{"compound": "HfSn3O8", "space_group": "P-4m2, tetragonal", "method": "AM05", "theoretical smallest direct gap [eV]": 1.478}
{"compound": "ordered CsPbCl1.5Br1.5", "space_group": "Cm, monoclinic", "method": "r2SCAN", "theoretical smallest direct gap [eV]": 2.060, "observed": "CsPbCl1.5Br1.5 (alloy, Pnma): band gap 2.6 eV (diffuse reflectance)"}